formula & symmetry & case & method & volume [Å³/atom] & experiment \\
\hline
Sc3InN4 & Pmmm & - & SevenNet-l3i5 (machine-learned potential) & 11.9 & - \\
Nb4TaVC2N4 & Cm, No. 8 & uniaxially strained by +2% along [100] & r²SCAN & 10.8 & - \\
cubic perovskite SrNbO3 & Pm-3m, No. 221 & - & PET-MAD-S 1.6 (machine-learned potential) & 13.2 & SrNbO3 (Pnma): volume 13.07 Å³/atom (diffraction) \\
ordered Zr0.5Ti0.5Se2 & P2/m, No. 10 & under biaxial strain of +2.4% in the (100) plane & PBE+D3(BJ) & 23.2 & unstrained Zr0.5Ti0.5Se2 (P2/m): volume 23.13 Å³/atom (diffraction) \\
PdCoNi6 & R-3m, No. 166 & under an applied pressure of 5 GPa & EAM (force field) & 11.3 & - \\
ordered ZnS0.8Se0.2 & R3m, No. 160 & uniaxially strained by -2.25% along [11-20] & PBE & 20.6 & - \\
Mg4PdZn & C2/m, No. 12 & uniaxially strained by +0.5% along [010] & PBE & 18.7 & - \\
LaRu3Si2 & P6/mmm, No. 191 & - & MACE-MPA-0 (machine-learned potential) & 17.0 & LaRu3Si2 (P63/m): volume 16.55 Å³/atom (diffraction) \\
AgScF4 & R-3m & - & PBE & 13.7 & - \\
Ca2TiSnO6 & I4/m & - & PBE & 12.2 & - \\
cadmium(II) telluride & - & - & PBE & 35.9 & volume 34.01 Å³/atom (diffraction) \\
ordered PbSe0.25Te0.75 & R-3m, No. 166 & uniaxially strained by -3% along [11-20] & rev-vdW-DF2 & 33.9 & - \\
ScGaAl2N4 & P3m1 & P3m1 order with 20% unlike pairs & PBEsol & 11.6 & - \\
ordered CdSe0.5Te0.5 & P-4m2, No. 115 & - & PBEsol & 31.1 & - \\
Ca3BiTaO7 & I4mm & at 0.5 GPa & vdW-DF-C09 & 15.7 & - \\
SiCO4 & Cmmm, No. 65 & - & PBE+D3(BJ) & 7.7 & - \\
ordered Sn0.5Ge0.25Si0.25O2 & I-4, No. 82 & - & PBEsol & 10.1 & - \\
ordered GeIn0.5Ga1.5S4 & C222, No. 21 & - & PBE & 19.9 & - \\
MoW2NbC4 & Pmm2 & - & PBEsol & 10.5 & - \\
ordered Hf0.5Ti0.5SiO4 & Pmmm, No. 47 & under biaxial strain of -1.5% in the (010) plane & r²SCAN & 9.5 & - \\
ScCuSTe & Pmm2, No. 25 & uniaxially strained by -1% along [001] & PET-OMat-S (machine-learned potential) & 22.0 & - \\
ScReC2 & P63/mmc & - & PET-OMat-S (machine-learned potential) & 10.9 & - \\
GeSi2N4 & Pm, No. 6 & under an applied pressure of 20 GPa & PBE & 10.4 & - \\
B1 indium(III) nitride & - & - & LAK & 13.0 & InN (P63mc): volume 15.39 Å³/atom (diffraction) \\
hexagonal tungsten mononitride & P-6m2, No. 187 & - & r²SCAN & 10.2 & volume 10.23 Å³/atom (diffraction) \\
Ga5AlN6 & R3 & - & r²SCAN & 11.3 & - \\
LaYF6 & P2/m & - & PW91 & 16.4 & - \\
ZrTi2N3 & P-3m1, No. 164 & under an applied pressure of 5 GPa & PET-OMat-S (machine-learned potential) & 10.3 & - \\
ordered Mg0.5Zn0.5O & P3m1, No. 156 & - & PW91 & 12.3 & - \\
2H-BaMnO3 & P63/mmc & - & LDA & 12.5 & volume 13.54 Å³/atom (diffraction) \\
nickel trialuminide & R-3m, No. 166 & - & PET-OMat-S (machine-learned potential) & 14.5 & - \\
Mg2TiSiO6 & R3, No. 146 & under an applied pressure of 9 GPa & MACE-MPA-0 (machine-learned potential) & 9.3 & - \\